AgSc31Se32S16 in P1 was studied in r2SCANh, where its energy of formation equals -2.01 eV per atom.
MgAl2SiN4 in Pmn21 was studied in r2SCAN, where its energy of formation equals -1.50 eV per atom.
Within r2SCAN, Ba2C20F3 in Pmmm is found to have an energy of formation of -0.72 eV per atom.
Lu3Bi5O12 in I-43m was studied in r2SCAN, where its energy of formation equals -2.24 eV per atom.
Nb2B3Sb in Imma was studied in r2SCAN, where its energy of formation equals -0.59 eV per atom.
YCu3O6 in I41/a was studied in r2SCAN+U, where its energy of formation equals -1.40 eV per atom.
LaPt in I41/amd was studied in r2SCAN, where its energy of formation equals -1.26 eV per atom. Experiment gives LaPt (Cmcm) a formation enthalpy of -199 kJ/mol (298 K, high temperature calorimetry).
Ba4Sr4Y4Al3SiO17N2F in Pm was studied in r2SCAN, where its energy of formation equals -3.17 eV per atom.
Within r2SCAN, 6H-perovskite Ba3CaIr2O9 in P63/mmc is found to have an energy of formation of -2.20 eV per atom.
Sr8O7 in P4/mmm was studied in r2SCAN+rVV10, where its energy of formation equals -2.78 eV per atom.
V7Si in I4/mmm was studied in r2SCAN, where its energy of formation equals -0.20 eV per atom.
Within r2SCAN, Sc2WO6 in P2/c is found to have an energy of formation of -3.20 eV per atom.
Within r2SCAN+U+rVV10, NaNi2AlO6 in Pmm2 is found to have an energy of formation of -1.59 eV per atom.
Sr2CaSbBO3 in P63/mmc was studied in r2SCAN, where its energy of formation equals -2.57 eV per atom.
Within r2SCAN, cubic NaTaO3 in Pm-3m is found to have an energy of formation of -2.88 eV per atom. Experimentally, NaTaO3 (orthorhombic perovskite, Pnma) has a formation enthalpy of -1378 kJ/mol (powder, 298 K, oxide melt solution calorimetry with thermochemical cycle).
LiCa4AgAs2Se2 in Pmmn was studied in HSE06, where its energy of formation equals -1.46 eV per atom.